First-principles data

Task: estimate the PBE result for Mn$_3$Ni$_3$SbP$_2$ (P-6).
Answer: unit-cell edge length a 6.124 angstrom, c-axis length 3.530 angstrom, ρ 7.598 g/cm³ and average nearest-neighbor distance 2.352 angstrom

Q: What does PBEsol give for Sc$_4$CdPb (P-6m2) (ε_[1-100] = +3%, uniaxial)?
A: The unit-cell edge length a is 5.102 angstrom, the c-axis length is 6.177 angstrom, the ρ is 6.104 g/cm³, the average nearest-neighbor distance is 2.954 angstrom, the d$_{min}$(Pb–first shell) is 2.897 angstrom and the longest Pb bond length in the first coordination shell is 3.404 angstrom.

Q: What does LDA give for SnSi$_5$ (C2/m) (under biaxial strain of +1.5% in the (100) plane)?
A: The unit-cell edge length a is 13.06 angstrom, the lattice parameter b is 4.006 angstrom, the c-axis length is 11.36 angstrom, the ρ is 3.216 g/cm³, the average nearest-neighbor distance is 2.382 angstrom and the d$_{min}$(Si–first shell) is 2.301 angstrom.

Q: What does PBEsol give for B31 nickel monosilicide (under biaxial strain of -0.8% in the (001) plane)?
A: The unit-cell edge length a is 5.041 angstrom, the lattice parameter b is 3.349 angstrom, the c-axis length is 5.552 angstrom, the ρ is 6.150 g/cm³, the average nearest-neighbor distance is 2.258 angstrom and the d$_{min}$(Si–first shell) is 2.258 angstrom.
As measured, NiSi (Pnma) has a = 5.182, b = 3.334, c = 5.619 Å (powder X-ray diffraction, on the paper's own axes). As measured, unstrained NiSi (B31 (MnP type), Pnma) has a density of 5.86 g/cm³.

Task: estimate the r²SCAN result for Sr$_3$Hf$_2$ZrO$_9$ (P4/mmm).
Answer: unit-cell edge length a 4.120 angstrom, c-axis length 12.36 angstrom, ρ 6.764 g/cm³ and average nearest-neighbor distance 2.226 angstrom

Task: estimate the r²SCAN result for LaPt$_3$Ga$_2$ (P6/mmm).
Answer: unit-cell edge length a 5.636 angstrom, c-axis length 3.992 angstrom, ρ 13.06 g/cm³, average nearest-neighbor distance 2.688 angstrom, d$_{min}$(Pt–first shell) 2.575 angstrom and longest Pt bond length in the first coordination shell 2.818 angstrom

Q: What does PBEsol give for SnGe$_2$Si$_3$N$_8$ (Pm) (under biaxial strain of -2.4% in the (001) plane)?
A: The unit-cell edge length a is 7.665 angstrom, the lattice parameter b is 2.971 angstrom, the c-axis length is 8.052 angstrom, the ρ is 4.729 g/cm³, the average nearest-neighbor distance is 1.766 angstrom and the d$_{min}$(N–first shell) is 1.699 angstrom.

Task: estimate the PBE+D3(BJ) result for indium monotelluride (P6$_3$/mmc) (under biaxial strain of -3.6% in the (0001) plane).
Answer: unit-cell edge length a 4.155 angstrom, c-axis length 17.90 angstrom, ρ 6.018 g/cm³, average nearest-neighbor distance 2.800 angstrom, d$_{min}$(In–first shell) 2.774 angstrom and longest In bond length in the first coordination shell 2.825 angstrom
In experiments on unstrained InTe (I4/mcm), the density is 6.29 g/cm³ (298 K).

Q: What does PBE give for K$_4$Mn$_2$Pt$_7$ (C2/m)?
A: The unit-cell edge length a is 9.730 angstrom, the lattice parameter b is 5.680 angstrom, the c-axis length is 10.81 angstrom and the conventional-cell β is 107.4 degrees.

Q: What does PBE+D3(BJ) give for WMoS3Te (P3m1)?
A: The unit-cell edge length a is 3.230 angstrom, the c-axis length is 12.52 angstrom, the ρ is 7.392 g/cm³, the average nearest-neighbor distance is 2.461 angstrom, the d$_{min}$(W–first shell) is 2.423 angstrom and the longest W bond length in the first coordination shell is 2.425 angstrom.

Q: What does PBE give for CdMgSSe (P3m1)?
A: The unit-cell edge length a is 4.227 angstrom, the c-axis length is 6.832 angstrom, the ρ is 3.891 g/cm³, the average nearest-neighbor distance is 2.523 angstrom, the d$_{min}$(Mg–first shell) is 2.464 angstrom and the longest Mg bond length in the first coordination shell is 2.583 angstrom.

Q: What does PBE give for GeSi2O6 (C222) (-0.5% biaxial strain in the (001) plane)?
A: The unit-cell edge length a is 5.142 angstrom, the lattice parameter b is 9.059 angstrom, the c-axis length is 5.733 angstrom, the ρ is 2.796 g/cm³, the average nearest-neighbor distance is 1.636 angstrom and the d$_{min}$(O–first shell) is 1.619 angstrom.

Task: estimate the PBE result for Ti$_2$NbCo$_2$Al$_3$ (Pmm2) (ε_[100] = -1.2%, uniaxial).
Answer: unit-cell edge length a 3.981 angstrom, lattice parameter b 4.044 angstrom, c-axis length 7.256 angstrom, ρ 5.508 g/cm³, average nearest-neighbor distance 2.589 angstrom and d$_{min}$(Nb–first shell) 2.592 angstrom

Task: estimate the PBE result for MoSiC2 (P-4m2) (+1% biaxial strain in the (001) plane).
Answer: unit-cell edge length a 3.172 angstrom, c-axis length 4.766 angstrom, ρ 5.128 g/cm³, average nearest-neighbor distance 1.955 angstrom, d$_{min}$(Mo–first shell) 2.046 angstrom and longest Mo bond length in the first coordination shell 2.046 angstrom

Task: estimate the r²SCAN result for Ti3O5 (C2/m) (+1% biaxial strain in the (100) plane).
Answer: unit-cell edge length a 9.639 angstrom, lattice parameter b 3.869 angstrom, c-axis length 9.418 angstrom, ρ 4.230 g/cm³, average nearest-neighbor distance 1.951 angstrom and d$_{min}$(O–first shell) 1.887 angstrom
Measurements on Ti3O5 (C2/m) find a = 9.75, c = 9.44 Å (on the paper's own axes). Measurements on unstrained Ti3O5 (C2/m) find a density of 4.24 g/cm³ (298 K).

Q: What does PBEsol give for an isolated sheet of germanium monoselenide (uniaxially strained by +3% along a shortest lattice vector)?
A: The unit-cell edge length a is 4.062 angstrom, the lattice parameter b is 3.989 angstrom, the average nearest-neighbor distance is 2.492 angstrom, the thickness d from the bottommost to the topmost atom is 2.639 angstrom, the d$_{min}$(Se–first shell) is 2.492 angstrom and the longest Se bond length in the first coordination shell is 2.704 angstrom.

Task: estimate the LDA result for BaSeS (Cc).
Answer: unit-cell edge length a 9.205 angstrom, lattice parameter b 4.730 angstrom, c-axis length 9.028 angstrom, ρ 4.723 g/cm³, average nearest-neighbor distance 2.560 angstrom and conventional-cell β 117.3 degrees

Q: What does PBEsol give for Ni2GaSb (Pmn21)?
A: The unit-cell edge length a is 3.669 angstrom, the lattice parameter b is 5.503 angstrom, the c-axis length is 5.839 angstrom, the ρ is 8.703 g/cm³, the average nearest-neighbor distance is 2.423 angstrom and the d$_{min}$(Sb–first shell) is 2.471 angstrom.

Task: estimate the LDA result for In$_5$AlPSb$_5$ (Cm).
Answer: unit-cell edge length a 19.37 angstrom, lattice parameter b 4.458 angstrom, c-axis length 8.921 angstrom, ρ 5.497 g/cm³, average nearest-neighbor distance 2.666 angstrom and conventional-cell β 103.3 degrees

Q: What does PBE give for TiSe$_2$O$_6$ (P2$_1$/c) (under biaxial strain of +3% in the (100) plane)?
A: The unit-cell edge length a is 4.968 angstrom, the lattice parameter b is 8.730 angstrom, the c-axis length is 7.341 angstrom, the ρ is 3.528 g/cm³, the average nearest-neighbor distance is 1.749 angstrom and the d$_{min}$(Ti–first shell) is 1.969 angstrom.
When TiSe2O6 (P21/c) is measured, a = 4.741, b = 8.255, c = 6.755 Å (crystal structure determination, on the paper's own axes).

Task: estimate the LDA result for Fe$_2$Pt$_2$PdNi (Cm) (ε_[100] = +3.6%, uniaxial).
Answer: unit-cell edge length a 8.455 angstrom, lattice parameter b 3.695 angstrom, c-axis length 5.222 angstrom, ρ 14.23 g/cm³, average nearest-neighbor distance 2.592 angstrom and d$_{min}$(Pt–first shell) 2.586 angstrom

Q: What does r²SCAN give for Ba10InAl10Bi (Pmm2) (+1.6% biaxial strain in the (001) plane)?
A: The unit-cell edge length a is 6.171 angstrom, the lattice parameter b is 11.46 angstrom, the c-axis length is 10.47 angstrom, the ρ is 4.411 g/cm³, the average nearest-neighbor distance is 3.186 angstrom and the d$_{min}$(Bi–first shell) is 3.542 angstrom.

Task: estimate the PBE+U result for RbNa$_2$MnO$_3$ (Pnma).
Answer: unit-cell edge length a 6.638 angstrom, lattice parameter b 6.482 angstrom and c-axis length 10.43 angstrom

Task: estimate the PBE result for HfZr$_2$CN$_2$ (P3m1) (under biaxial strain of -2% in the (11-20) plane).
Answer: unit-cell edge length a 3.229 angstrom, c-axis length 7.824 angstrom, ρ 9.273 g/cm³, average nearest-neighbor distance 2.251 angstrom, d$_{min}$(Hf–first shell) 2.244 angstrom and longest Hf bond length in the first coordination shell 2.316 angstrom